Computed values

At the LDA level, ordered Rb0.5K0.5Re2As2 (space group No. 12) (+1% biaxial strain in the (010) plane) shows a density of states N(E) averaged over approximately E_F ± 0.2 eV of 0.522 states/eV per atom.

At the PET-MAD-S 1.6 (machine-learned potential) level, ordered W0.6Mo0.4 (space group No. 12) shows a volume per atom of 15.9 Å3/atom.

At the MEAM (force field) level, MnFeCo4Ni2 (space group No. 156) (+2% biaxial strain in the (0001) plane) shows a volume per atom of 11.5 Å3/atom.

According to PBEsol, matlockite-type BaFI (space group P4/nmm) has a volume per atom of 27.7 Å3/atom. Measurements on it find a volume of 28.74 Å³/atom (diffraction).

According to HSE06@PBE, silica (SiO2) (space group No. 63) has a calculated bandgap of 7.25 eV. Measurements on SiO2 (quartz, P3121) find a band gap of 9.0 eV (approximate).

According to PBE, hafnium monosilicide (HfSi) (space group No. 65) has a volume per atom of 17.7 Å3/atom. In experiments on HfSi (Pnma), the volume is 16.97 Å³/atom (diffraction).

According to GW (G0W0@LDA), wurtzite AlN (space group P63mc) (-1% biaxial strain in the (0001) plane) has a calculated bandgap of 5.89 eV. Measurements on unstrained AlN (P63mc) find a band gap of 6.0 eV (direct).

At the LDA level, CuCo2GaO4 (space group No. 12) shows a length of lattice vector a of 11.72 Å, a b lattice parameter of 2.773 Å, a length of lattice vector c of 4.820 Å, a density ρ of 6.737 g cm⁻³, a mean nearest-neighbour (NN) spacing of 1.883 Å and a β angle of the conventional unit cell of 97.43 °.